Q: What does rVV10 give for tetragonal Pt1 Zn1 Zr2 (space group P4mm)?
A: The formation energy from the elements is -0.57 eV per atom.

Task: estimate the rigid-ion Morse (force field) result for a (100)-oriented surface of monoclinic ordered Mg0.8Zn0.2O (space group C2/m) (12.9 Å thick layer).
Answer: surface energy 2.87 J m-2

Q: What does MACE-MPA-0+D3(BJ) (machine-learned potential) give for a neutral P interstitial in B2PSb (space group P3m1) (36-atom cell, from the pure elements)?
A: The formation energy E_f is 2.57 eV.

Q: What does RPBE give for a (010)-oriented surface of orthorhombic Pd1 Pt1 Si2 (space group Pmn21) (16.7 Å thick layer)?
A: The DOS within ~0.2 eV of E_F is 0.368 states/eV per atom.

Task: estimate the GGA-PBE result for the (001) surface of Li2MnCoAs2 (space group P-4m2) (18.7 Å film) (remark: doubtful).
Answer: surface energy 0.33 J m-2

Q: What does LDA give for hexagonal C2 Si1 Ti1 (space group P63mc) (remark: doubtful: it includes the strain energy of another functional's geometry)?
A: The formation energy from the elements is -0.07 eV per atom.

Q: What does GGA-PBEsol give for monoclinic Ga2 In1 N6 Sc3 (space group C2/m) (remark: doubtful: it includes the strain energy of another functional's geometry)?
A: The mixing energy relative to ScGaN2 and ScInN2 in the P4/mmm structure is 0.942 meV per atom.

Task: estimate the GGA-PBE result for YAl3N4 (space group Cm).
Answer: computed largest E_g near the Fermi energy 2.385 eV and computed energy gap between occupied and unoccupied states 2.385 eV

Task: estimate the GGA-PBEsol result for the (11-20) surface of ferroelectric LiNbO3 (space group R3c) (5.1 Å film).
Answer: computed band-gap energy 3.59 eV
In the lab, bulk LiNbO3 (trigonal, R3c) shows a band gap of 4.0 eV.

Task: estimate the LDA result for a (11-20)-oriented surface of trigonal Cd1 Hg1 Se1 Te1 (space group P3m1) (8.8 Å thick layer).
Answer: surface energy 0.26 J m-2

Q: What does LDA give for a (11-20)-oriented surface of trigonal ordered Cd0.5Zn0.5Se (space group P3m1) (6.2 Å thick layer)?
A: The computed band-gap energy is 1.88 eV.
As measured, bulk Cd0.5Zn0.5Se (alloy, F-43m) has a band gap of 2.1 eV (experimental value quoted from Adachi's 2009 compilation).

Q: What does GGA-PBE give for a (110)-oriented surface of tetragonal silica (space group I-4) (18.8 Å thick layer)?
A: The surface energy is 1.58 J m-2.
Measurements on SiO2 (amorphous) find a mean surface energy of 0.259 J/m² (296 K, heat of solution).

Task: estimate the GGA-PBE result for a (010)-oriented surface of orthorhombic Cd3 S1 Se1 Te1 (space group Imm2) (11.1 Å thick layer).
Answer: E_vac − E_CBM 4.35 eV

Task: estimate the TPSS result for a copper-for-lithium substitution in hexagonal Ag3 Li1 (space group P63/mmc) (16.7% Cu doping) (remark: doubtful).
Answer: DOS within ~0.4 eV of E_F 0.251 states/eV per atom

Task: estimate the GGA-PBEsol result for a (110)-oriented surface of orthorhombic S2 Sn1 Te2 W1 (space group Imm2) (5.4 Å thick layer).
Answer: E_vac − E_CBM 4.71 eV

Q: What does GGA-PBE give for an antimony-for-tin substitution (4-fold site) in tetragonal tin nitride (space group I41/amd) (site fraction 1/12) (remark: doubtful)?
A: The net magnetic moment of the simulation cell (spin only) is 0.220 Bohr magnetons and the largest on-site spin moment is 0.037 Bohr magnetons.

Task: estimate the r2SCAN+D3(BJ)-ATM result for trigonal Cu1 O2 Zn1 (space group P3m1).
Answer: DOS within ~0.4 eV of E_F 0.682 states/eV per atom

Task: estimate the optB86b-vdW result for a (110)-oriented surface of B1 scandium monosulfide (5.5 Å thick layer).
Answer: DOS within ~0.2 eV of E_F 0.685 states/eV per atom

Q: What does LDA give for orthorhombic N1 Ti1 Zr1 (space group Cmmm) (remark: doubtful: it includes the strain energy of another functional's geometry)?
A: The formation energy from the elements is -1.59 eV per atom.

Task: estimate the optB88-vdW result for a 2D slab of monoclinic Br4 Cr1 Cu1 (space group P2/m) (layer count 2).
Answer: net spin moment 0.50 μB per atom

Task: estimate the GGA-PBE result for rock-salt LiCl (space group Fm-3m).
Answer: V/N 17.1 Å^3/atom
In experiments on it, the volume is 17.00 Å³/atom (diffraction).

Q: What does GGA-PBEsol give for a (0001)-oriented surface of hexagonal potassium antimonide (21.4 Å thick layer)?
A: The E_vac − E_CBM is 1.91 eV.
As measured, K3Sb (hexagonal, P63/mmc) has an electron affinity of 1.6 eV (n-type).

Task: estimate the GGA-PBE result for a (110)-oriented surface of B1 lanthanum monoselenide (8.5 Å thick layer).
Answer: DOS within ~0.2 eV of E_F 0.698 states/eV per atom

Q: What does PBE+D4 give for BaSr2Cl6 (space group P-6)?
A: The computed band-gap energy is 4.72 eV.